Simulation summary

PET-MAD-S 1.6 (machine-learned potential) predicts that BeCu2F4 in I-42m, #121 has a volume of 10.7 Å³ per atom.
HSE06 predicts that Pb3ZrTiRuO9 in Amm2, #38 ((100) in-plane biaxial strain of +1.2%) has a volume of 13.3 Å³ per atom.
rev-vdW-DF2 predicts that W2TiS2Se4 in P3m1, #156 (uniaxial strain ε = -2.4% along [11-20]) has a volume of 20.2 Å³ per atom.
GGA-PBEsol gives SnMoS4 in I41md, #109 a volume of 21.1 Å³ per atom.
HSE06 predicts that CoFe7 in Fm-3m (remark: doubtful) has a volume of 12.6 Å³ per atom.
rev-vdW-DF2 gives MoReS4 in P-6m2, #187 a volume of 17.7 Å³ per atom.
r2SCAN+D3(BJ) gives TiVHf2S8 in P-3m1, #164 a volume of 20.3 Å³ per atom.
r2SCAN+D3(BJ) predicts that C8H4N2 in P21/c, #14 (at 1 GPa) has a volume of 10.2 Å³ per atom. Measurements on C8H4N2 (P21/c) at ambient pressure find a volume of 11.77 Å³/atom (293 K, diffraction).
r²SCAN gives YZnGa in P-6m2, #187 a volume of 20.0 Å³ per atom.
r2SCAN+SOC predicts that Au2CuPbTe4 in I-42m, #121 has a volume of 31.0 Å³ per atom.
PET-MAD-S 1.6 (machine-learned potential) gives Y4ZrN5 in I4/m a volume of 14.2 Å³ per atom.
GGA-PBEsol predicts that Sn4As3P in Pm-3m (remark: doubtful) has a volume of 22.8 Å³ per atom.
LDA predicts that Mg3S2Se in Cm, #8 has a volume of 23.6 Å³ per atom.
BEEF-vdW gives ordered Ge0.8Sn0.2S0.2Te0.8 in R-3m, #166 (at 2 GPa) a volume of 26.5 Å³ per atom.
GFN1-xTB (tight binding) predicts that NbS2 (niobium disulfide) in P63/mmc, #194 (remark: doubtful: it relaxed to a cell whose proportions differ from the given one's by over 8%) has a volume of 15.5 Å³ per atom.
PET-OMAD-S (machine-learned potential) gives Cd6LaSc in P4/mmm, #123 ((001) in-plane biaxial strain of -0.8%) a volume of 22.4 Å³ per atom.
r²SCAN gives Sn4Ge2Se3Te3 in P2/m, #10 (at 4 GPa) a volume of 26.0 Å³ per atom.
GGA-PBEsol gives ordered WAl0.5In0.5S4 in Cm, #8 a volume of 18.9 Å³ per atom.
HSE12 predicts that CaAgPb2 in P4/nmm, #129 has a volume of 26.9 Å³ per atom.
GGA-PBEsol gives ordered Hf0.5Zr1.5MoSi2 in Cm, #8 a volume of 16.6 Å³ per atom.
HSE06 predicts that CaSnS3 in Cmcm has a volume of 21.6 Å³ per atom.
LDA gives Kr (krypton) in Fm-3m, #225 (at 4 GPa) a volume of 29.4 Å³ per atom.
GFN1-xTB (tight binding) predicts that SnSi8C in R3m, #160 (at 3 GPa) has a volume of 19.9 Å³ per atom.
GGA-PBEsol gives Fe2Ni in P-3m1, #164 ((11-20) in-plane biaxial strain of -1%) a volume of 10.8 Å³ per atom.